Computed values

SrAlSiN3 [P21]
functional: HSE06
theoretical direct band gap: 4.76 eV
theoretical band gap with SOC: 4.63 eV
density: 4.20 g cm⁻³
formation energy with respect to competing phases: 6 meV atom⁻¹
experiment: SrAlSiN3 (orthorhombic, Cmc21): density 4.145 g/cm³ (calculated from X-ray cell)

Ca3Zr2O7 [Cmc2_1]
functional: HSE06
theoretical direct band gap: 5.76 eV

GaAl2N3 [Cmc2_1]
functional: HSE06
theoretical direct band gap: 4.80 eV
theoretical band gap with SOC: 4.79 eV
density: 4.29 g cm⁻³
formation energy with respect to competing phases: 2 meV atom⁻¹
experiment: GaAl2N3 (alloy, P63mc): band gap 4.87 eV (film, optical transmittance and reflectance)

RbAgHfTe3 [P2_1/m]
functional: HSE06
theoretical direct band gap: 0.80 eV

LiBaN [Pnma]
functional: HSE06
theoretical direct band gap: 1.31 eV

ordered Mg0.25Cd0.75Te [P-43m]
functional: HSE06
theoretical direct band gap: 1.99 eV

AuAsI [P-1]
functional: HSE06
theoretical direct band gap: 1.62 eV
theoretical band gap with SOC: 1.12 eV

Zn2BeO3 [Imm2]
functional: r2SCAN
theoretical direct band gap: 2.32 eV

Li2PtO2 [Immm]
functional: HSE06
theoretical direct band gap: 3.76 eV
theoretical band gap with SOC: 3.49 eV

InGa2AlO6 [C2/m]
functional: HSE06
theoretical direct band gap: 4.11 eV
theoretical band gap with SOC: 4.09 eV

Ba2BiIrO6 [R-3]
functional: HSE06
theoretical direct band gap: 1.31 eV

Mg2VO3 [P-3m1]
functional: HSE06
theoretical direct band gap: 3.48 eV

KAg2SbS4 [I-42m]
functional: HSEsol
theoretical direct band gap: 2.34 eV
theoretical band gap with SOC: 1.50 eV
density: 4.23 g cm⁻³
formation energy with respect to competing phases: -4 meV atom⁻¹

BiCuOTe [P4/nmm]
functional: r2SCANh
theoretical direct band gap: 0.82 eV
density: 8.90 g cm⁻³
formation energy with respect to competing phases: 12 meV atom⁻¹

K3GdI6 [C2]
functional: HSE06
theoretical direct band gap: 4.36 eV
theoretical band gap with SOC: 3.81 eV

orthorhombic Ru2Si3
functional: HSE06
theoretical direct band gap: 1.09 eV
theoretical band gap with SOC: 1.08 eV
experiment: band gap 1.08 eV (orthorhombic, resistivity vs temperature), band gap 0.7 eV (low-temperature, thermal gap, approximate)

V2WO8 [Cm]
functional: HSE06
theoretical direct band gap: 3.01 eV
theoretical band gap with SOC: 2.67 eV

zinc-blende AlSb
functional: HSE06
theoretical direct band gap: 2.31 eV
theoretical band gap with SOC: 1.54 eV
experiment: smallest direct gap 2.3 eV (zincblende, 295 K, critical point E0, electroreflectance), band gap 1.6 eV (300 K)

BaZn2O3 [Cmc2_1]
functional: HSE06
theoretical direct band gap: 3.55 eV
theoretical band gap with SOC: 3.54 eV

SrTmF5 [C2/c]
functional: HSE06
remark: 4f levels left out
theoretical direct band gap: 9.60 eV

La6WO12 [R-3]
functional: HSE06
theoretical direct band gap: 4.60 eV

cubic Cs2NaSbCl6
functional: HSE06
theoretical direct band gap: 4.07 eV
theoretical band gap with SOC: 3.79 eV

Ga2AlAsTe3 [Cm]
functional: HSE06
theoretical direct band gap: 1.43 eV

Cs2SrF4 [I4/mmm]
functional: HSE06
theoretical direct band gap: 7.72 eV